First-principles data

triclinic AgOTe [P1] (-2% biaxial strain in the (001) plane) was studied in DFT-PBEsol, where its lattice constant a equals 4.114 Å, its lattice constant b equals 4.510 Å, its lattice constant c equals 6.568 Å, its density equals 7.286 g/cm³, its mean distance to the nearest neighbour equals 2.185 Å and its shortest distance from O to its first shell of neighbours equals 1.899 Å.

Experimentally, SeSn (Pnma) has a = 11.48, b = 4.15, c = 4.43 Å (orthorhombic Pnma layered, ceramic, 300 K, Pnma setting, XRD, on the paper's own axes) and a density of 6.18 g/cm³ (theoretical (fully dense) density). Within r2SCAN+rVV10, alpha-SeSn is found to have a lattice constant a of 11.58 Å, a lattice constant b of 4.126 Å, a lattice constant c of 4.572 Å, a density of 6.010 g/cm³ and a mean distance to the nearest neighbour of 2.753 Å.

As measured, unstrained B2C8HgN8 (P-3m1) has a = 7.817, c = 6.017 Å. Within HSE06+D3, trigonal B2C8HgN8 [P-3m1] (+1.5% biaxial strain in the (0001) plane) is found to have a lattice constant a of 7.949 Å, a lattice constant c of 5.903 Å, a density of 2.212 g/cm³, a mean distance to the nearest neighbour of 1.260 Å, a shortest distance from N to its first shell of neighbours of 1.150 Å and a longest distance from N to its first shell of neighbours of 1.153 Å.

In the lab, Al2Si4O11 (P-1) shows a = 5.191 Å (powder X-ray diffraction, on the paper's own axes). Within r2SCAN+D3(BJ), dehydroxylated pyrophyllite (Al2Si4O11) [P-1] (-0.75% uniaxial strain along [010]) is found to have a lattice constant a of 5.182 Å, a lattice constant b of 5.148 Å, a lattice constant c of 9.399 Å, a density of 2.624 g/cm³, a mean distance to the nearest neighbour of 1.627 Å and a shortest distance from Si to its first shell of neighbours of 1.607 Å.

Within DFT-r2SCAN, FeIr2 [P-3m1] is found to have a lattice constant a of 2.699 Å, a lattice constant c of 6.472 Å, a density of 17.91 g/cm³, a mean distance to the nearest neighbour of 2.609 Å and a mean distance from Fe to its 12 nearest neighbours of 2.654 Å.

Within DFT-HSE06, rhombohedral AgCs3K2Sb2 [R-3m] (-1.5% biaxial strain in the (0001) plane) is found to have a lattice constant a of 6.202 Å, a lattice constant c of 29.85 Å, a density of 4.149 g/cm³, a mean distance to the nearest neighbour of 3.344 Å, a shortest distance from K to its first shell of neighbours of 3.671 Å and a longest distance from K to its first shell of neighbours of 3.865 Å.

tetragonal As2In4NP [I-4] was studied in DFT-r2SCAN, where its lattice constant a equals 5.796 Å, its lattice constant c equals 11.40 Å, its density equals 5.670 g/cm³ and its mean distance to the nearest neighbour equals 2.357 Å.

tetragonal Ag2BInS4 [I-4] was studied in DFT-HSE06, where its lattice constant a equals 5.672 Å, its lattice constant c equals 10.10 Å, its density equals 4.801 g/cm³, its mean distance to the nearest neighbour equals 2.165 Å and its mean distance from Ag to its 4 nearest neighbours equals 2.582 Å.

Within DFT-r2SCAN, hexagonal S2SeZn3 [P6_3mc] is found to have a lattice constant a of 3.870 Å, a lattice constant c of 19.07 Å, a density of 4.554 g/cm³ and a mean distance to the nearest neighbour of 2.353 Å.

B4P2AsSb [Amm2] (at 2.5 GPa) was studied in DFT-r2SCAN, where its lattice constant a equals 3.352 Å, its lattice constant b equals 6.715 Å, its lattice constant c equals 9.549 Å, its density equals 4.664 g/cm³, its mean distance to the nearest neighbour equals 2.012 Å and its shortest distance from As to its first shell of neighbours equals 2.065 Å.

orthorhombic Al4Ga3InLa2 [Amm2] (+1.6% uniaxial strain along [001]) was studied in DFT-r2SCAN, where its lattice constant a equals 6.143 Å, its lattice constant b equals 6.130 Å, its lattice constant c equals 11.35 Å, its density equals 5.512 g/cm³, its mean distance to the nearest neighbour equals 2.750 Å and its shortest distance from In to its first shell of neighbours equals 2.696 Å.

Within DFT-r2SCAN, tetragonal CrHf2In [P4/mmm] is found to have a lattice constant a of 3.323 Å, a lattice constant c of 6.871 Å, a density of 11.47 g/cm³, a mean distance to the nearest neighbour of 2.846 Å, a shortest distance from Cr to its first shell of neighbours of 2.775 Å and a longest distance from Cr to its first shell of neighbours of 2.775 Å.

In the lab, SiZr (phase not stated) shows a density of 5.654 g/cm³ (X-ray). Within DFT-r2SCAN, monoclinic SiZr [P2_1/m] is found to have a lattice constant a of 3.772 Å, a lattice constant b of 3.762 Å, a lattice constant c of 5.313 Å, a density of 5.621 g/cm³, a mean distance to the nearest neighbour of 2.592 Å and a mean distance from Zr to its 7 nearest neighbours of 2.793 Å.

HgZn4Se2Te3 [R3m] was studied in DFT-r2SCAN, where its lattice constant a equals 4.258 Å, its lattice constant c equals 52.52 Å, its density equals 6.058 g/cm³ and its mean distance to the nearest neighbour equals 2.580 Å.

Within DFT-r2SCAN, tetragonal AlN2Sc [I4_1/amd] (-0.75% biaxial strain in the (001) plane) is found to have a lattice constant a of 4.340 Å, a lattice constant c of 8.407 Å, a density of 4.192 g/cm³, a mean distance to the nearest neighbour of 2.038 Å, a shortest distance from Al to its first shell of neighbours of 1.993 Å and a longest distance from Al to its first shell of neighbours of 2.173 Å.

Within DFT-HSE06, orthorhombic Cs4Li2Na2Se3Te [Fmm2] (at 1.5 GPa) is found to have a lattice constant a of 9.689 Å, a lattice constant b of 9.754 Å, a lattice constant c of 15.87 Å, a density of 4.235 g/cm³, a mean distance to the nearest neighbour of 3.078 Å and a shortest distance from Se to its first shell of neighbours of 2.763 Å.